Computed values

r²SCAN+rVV10 run on LaNiRhSn2 [P4/nmm], (100) surface, 8.8 Å film finished: specific surface energy = 1.39 J m⁻²
DD-RSH-CAM run on LiNaRb2Te2 [P-4m2, No. 115] finished: theoretical width of the largest electronic gap close to E_F = 3.544 eV, theoretical highest occupied to lowest unoccupied eigenvalue gap = 3.544 eV
PET-MAD-S 1.6 (machine-learned potential) run on TiHf6C5N2 [Cm, No. 8], V_Hf^0 (site 6 of 6), 42-atom cell, from the pure elements finished: formation energy E_f = 6.05 eV
r2SCAN run on inverse perovskite Ba3SiO, Cu_i^0, 40-atom cell finished: theoretical width of the largest electronic gap close to E_F = 0.476 eV, theoretical highest occupied to lowest unoccupied eigenvalue gap = 0.000 eV [observed: undoped Ba3SiO (orthorhombic inverse perovskite, Pnma): band gap 0.62 eV (ceramic, 300 K, diffuse reflectance)]
r2SCAN run on Pd2NiTe4 [C2/m], (001) surface, 11.6 Å film finished: specific surface energy = 0.71 J m⁻²
PBEsol run on AlHf3N [Cmcm, No. 63], Ru_Hf (15-fold site), 1 in 18 finished: energy of substitution = 1.54 eV
r2SCAN run on In4ZnPd [P4/mmm, No. 123] finished: electronic density of states near the Fermi level (within about 0.2 eV) = 0.340 states/eV per atom
HSE06+D3(BJ) run on germanium diarsenide (GeAs2) [Pbam, No. 55], 2D form, 2 layers finished: theoretical band-gap energy = 1.41 eV [observed: bulk GeAs2 (orthorhombic GeAs2 type, Pbam): band gap 1.06 eV]